| Crystal | Space group | System | expt. | Method | Remark | Result |
|---|---|---|---|---|---|---|
| ordered W0.5Mo0.5Se2 | - | nanosheet | - | HSEsol | doubtful: the step to a band edge, which was taken from another method's bands, may not hold here | ionization energy 5.45 eV |
| SiSn | Pm-3m | - | - | PBE | - | volume 21.5 Å³/atom |
| rhombohedral SbI3 | R-3 | under biaxial strain of +0.5% in the (0001) plane | unstrained SbI3 (R-3): band gap = 2.3 eV | HSE06@PBE | - | theoretical smallest direct gap 2.571 eV |
| GaAg | Pm-3m | - | a = 3.171 Å (diffraction) | r2SCAN | - | density 8.499 g/cm³; mean distance to the nearest neighbour 2.825 Å; lattice constant a 3.262 Å; mean distance from the Ag site to its 8 nearest neighbours 2.825 Å |
| Cu3Pd3Ge2 | R-3m | at a pressure of 4 GPa | - | MACE-MPA-0 (machine-learned potential) | - | volume 13.7 Å³/atom |
| Cr5P4I4 | P3m1 | - | - | SevenNet-l3i5 (machine-learned potential) | - | shear modulus (Hill average) 18.63 GPa; Young's modulus (Hill average) 48.36 GPa; elastic constant C11 80.60 GPa; elastic constant C12 25.91 GPa; elastic constant C13 24.90 GPa; elastic constant C33 53.52 GPa |
| GaP | R-3m | under biaxial strain of +1.5% in the (0001) plane | unstrained GaP (F-43m): volume = 20.24 Å³/atom (diffraction) | MACE-MPA-0 (machine-learned potential) | - | volume 21.1 Å³/atom |
| CuPt-ordered In0.5Ga0.5P | - | under biaxial strain of +3% in the (0001) plane, other dimensions fixed | unstrained In0.5Ga0.5P (alloy, F-43m): highest zone-centre phonon = 372 cm⁻¹ (infrared transmission) | MACE-MPA-0 (machine-learned potential) | without LO-TO splitting | top optical phonon 325 cm-1 |